First-principles data

Crystal	Space group	Case	Method	Remark	Result	lab value
CaCuGe	P$\bar{6}$m2	in the SrCuGe lattice	HISS	-	electronic DOS in a window of about ±0.2 eV centered on the Fermi energy 0.416 states/eV per atom; mean magnitude of the group velocity on the Fermi surface 7.183 10⁵ m/s	-
vulcanite CuTe	Pmmn	+4.5% isotropic strain within the (001) plane	optPBE-vdW	-	V/N 25.0 Å^3/atom	unstrained CuTe (Pmmn): volume = 22.45 Å³/atom (diffraction)
LaYPtGe	Amm2	-	PET-MAD-S 1.6 (machine-learned potential)	-	G$_{Hill}$ 29.35 GPa; VRH Young's modulus 77.63 GPa; VRH Poisson's ratio 0.323; isotropic aggregate V$_{P}$ 3.656 km s⁻¹; shear sound speed (polycrystalline) 1.871 km s⁻¹; Debye temperature from elastic wave velocities 214.8 K	-
Ti$_{4}$HfC$_{4}$	I4/m	-	PBEsol	-	single-crystal elastic constant C33 502.4 GPa; single-crystal elastic constant C44 144.0 GPa; VRH Poisson's ratio 0.203; isotropic aggregate V$_{P}$ 8.021 km s⁻¹; shear sound speed (polycrystalline) 4.897 km s⁻¹; Debye temperature from elastic wave velocities 712.7 K	-
CsMg$_{4}$P$_{3}$	P4/mmm	-	PBEsol	-	ε$_{s}$ 13.3	-
YFBr$_{2}$	Immm	-	r²SCAN+rVV10	-	V/N 28.2 Å^3/atom	-
GaB$_{2}$As$_{2}$Sb	I$\bar{4}$m2	-	PET-OMAD-S (machine-learned potential)	-	G$_{Hill}$ 59.81 GPa; VRH Young's modulus 148.0 GPa; single-crystal elastic constant C11 180.4 GPa; single-crystal elastic constant C12 32.65 GPa; single-crystal elastic constant C13 63.84 GPa; single-crystal elastic constant C33 165.2 GPa	-
AlVO4	Cmcm	-	r²SCAN	without LO-TO splitting	highest optical phonon frequency at Γ 990 cm-1	-
SrZnPdGe2	I-4m2	-	PET-MAD-S 1.6 (machine-learned potential)	without LO-TO splitting	highest optical phonon frequency at Γ 204 cm-1	-
ordered Zr$_{0.5}$Ti$_{0.5}$Zn$_{5}$	C2/m	-	r²SCAN	-	V/N 15.1 Å^3/atom	-
K$_{2}$SnSe$_{3}$	P$\bar{1}$	-0.5% isotropic strain within the (001) plane	r²SCAN	-	maximum distance from Se to its first-shell neighbors 2.623 Å; ε$_{⊥}$ (normal to the (001) plane) 0.443 %	-
ordered In$_{0.25}$Al$_{0.75}$P$_{0.75}$Sb$_{0.25}$	Pmm2	-1.5% isotropic strain within the (001) plane	PBEsol	-	V/N 23.3 Å^3/atom	-